Calculated properties

ordered Ge0.125Si0.875 in P1, triclinic by HSE06 hybrid DFT => theoretical direct gap Eg^dir 1.43 eV
H8O8SnSr2 in P21/c, monoclinic by r2SCAN+rVV10 => volume per atom 10 Å3/atom [lab value: volume = 9.86 Å³/atom (diffraction)]
CrMoF6 (chromium molybdenum fluoride) in R-3, rhombohedral by r2SCAN+U => G 31 GPa, elastic modulus 70 GPa
Y2Hf2N3 (yttrium hafnium nitride) in R-3m, rhombohedral by r2SCAN meta-GGA => volume per atom 15 Å3/atom